Calculated properties

Formula & Space group & Case & experiment & Method & Remark & Result \\
\hline
triclinic Ag1 As2 Au1 Te2 & #2 & - & - & r2SCAN+rVV10 & - & κ$_L$ along a at 300 K (BTE, r2SCAN) 2.72 W/mK; BTE-calculated b-direction phonon thermal conductivity κ$_{ph}$ at 300 K in r2SCAN 1.36 W/mK; c-axis lattice thermal conductivity at 300 K from the Boltzmann transport equation with r2SCAN 2.49 W/mK; κ-weighted median phonon MFP (r2SCAN, BTE, 300 K) 35.7 nm; mean κ$_{lat}$ at 300 K with no phonon–isotope scattering (r2SCAN phonon BTE) 2.30 W/mK; four-phonon contribution to the total scattering rate of heat-carrying phonons at 300 K (BTE, r2SCAN) 15.3 % \\
tetragonal Re1 Si2 V5 & #115 & - & - & linear response in r2SCAN & - & electron-phonon coupling parameter λ$_{el}$-ph 0.31 \\
Mg4TiO5 & P2/c & - & - & r2SCAN+U & - & elastic shear modulus 132 GPa; Young's modulus E 314 GPa \\
Ti3Ge & Cmcm & - & - & r2SCAN, from the Fermi surface & - & average plasma frequency ω$_p$ 1.79 eV \\
monoclinic Hf2 Os2 Pd1 Pt1 Sb4 Zr2 & #5 & (12$\bar{1}$) facet & - & r²SCAN & may be polar & γ$_{surf}$ 1.71 J/m^2 \\
CsY6Bi2Te5 & P3m1 & - & - & r²SCAN & - & density 6.23 g cm⁻³; decomposition energy ΔE$_d$ (compound minus competing phases) 21 meV/atom; cohesive energy E$_c$ 4.40 eV atom⁻¹; DOS at E$_F$ 0.37 per eV per atom \\
Cs4Mg3F10 & Cmce & - & - & r²SCAN & - & density 4.34 g cm⁻³; cohesive energy E$_c$ 4.42 eV atom⁻¹ \\
PaSn4 & P4/mmm & - & - & linear response in PBEsol & - & electron-phonon coupling parameter λ$_{el}$-ph 0.33 \\
L21 Pd$_2$ZrIn & - & - & - & r²SCAN & - & formation energy per atom -0.75 eV atom⁻¹ \\
trigonal Al35 Sb35 Si2 & #157 & - & - & r2SCAN+rVV10 & - & density 4.19 g cm⁻³; decomposition energy ΔE$_d$ (compound minus competing phases) 32 meV/atom; cohesive energy E$_c$ 3.51 eV atom⁻¹; DOS at E$_F$ 0.07 per eV per atom \\
hexagonal C3 Sc1 W2 & #194 & (10$\bar{1}$1) facet & - & GGA-PBEsol & - & electron work function 4.14 eV \\
smithite (AgAsS$_2$) & #15 & - & - & r2SCAN+rVV10 & - & net magnetization 0.00 μB/atom \\
orthorhombic Cu1 Mg2 & #70 & - & - & r2SCAN, from the optical spectrum & - & free-carrier plasma energy 5.77 eV \\
half-Heusler MgCuSn & - & - & volume 20.09 Å³/atom (diffraction) & GGA-PBEsol & - & cell volume per atom 19.4 Å^3/atom \\
tetragonal Ru2 Ta3 & #83 & spin-orbit: if heavy & - & the Boltzmann equation for a metal (on r2SCAN's electron-phonon coupling, with PBEsol's spin-orbit correction) & - & ρ$_{ph}$(300 K) from r2SCAN with any SOC correction 109.17 μΩ·cm; phonon-limited resistivity at 300 K along the most conductive direction (r2SCAN, with any spin-orbit correction) 64.34 μΩ·cm; resistivity anisotropy ρ$_{max}$/ρ$_{min}$ (r2SCAN, with any spin-orbit correction) 2.60; r2SCAN electron mean free path at 300 K, including any spin-orbit correction 1.5 nm; Drude relaxation time at 300 K (r2SCAN, with any spin-orbit correction) 3.6 fs; electrical resistivity of a square nanowire 8 nm wide at 300 K (r2SCAN, with any SOC correction) 71.3 μΩ·cm \\
trigonal As4 Ca3 Cu2 Mg2 & #164 & - & - & r²SCAN & - & density 4.23 g cm⁻³; decomposition energy ΔE$_d$ (compound minus competing phases) 10 meV/atom; cohesive energy E$_c$ 3.65 eV atom⁻¹ \\
cubic Tl1 Zr3 & #221 & - & - & r2SCAN+rVV10 & - & cell volume per atom 22.1 Å^3/atom \\
orthorhombic C1 N4 Si2 & #36 & - & - & r²SCAN & - & density 2.23 g cm⁻³; decomposition energy ΔE$_d$ (compound minus competing phases) 85 meV/atom; cohesive energy E$_c$ 5.93 eV atom⁻¹ \\
orthorhombic Ba1 Po3 Zr1 & #62 & - & - & r2SCAN+rVV10 & - & density 7.92 g cm⁻³; decomposition energy ΔE$_d$ (compound minus competing phases) 30 meV/atom; cohesive energy E$_c$ 4.27 eV atom⁻¹ \\
orthorhombic In3 Te3 Tl1 & #58 & temperature: 300 & - & r2SCAN+rVV10 & - & c-axis lattice thermal conductivity at 300 K from the Boltzmann transport equation with r2SCAN 0.91 W/mK \\
orthorhombic bismuth orthoniobate & #52 & no spin & BiNbO4 (Pnna): optical gap 3.08 eV (at an unstated temperature, by diffuse reflectance, on a polycrystal) & HSE & - & theoretical band-gap energy 4.43 eV \\
Sr4Ta3VO12 & Im-3m & (100) surface & - & r²SCAN & - & electron work function 2.30 eV \\
half-Heusler HfIrBi & F-43m & - & - & r2SCAN, with independent particles & - & thin-film extinction coefficient (k) at λ = 365 nm 2.71; thin-film refractive index (n) at λ = 365 nm 4.30 \\
Ti3PdN & Pm-3m & - & - & r²SCAN & - & elastic shear modulus 109 GPa; Young's modulus E 276 GPa \\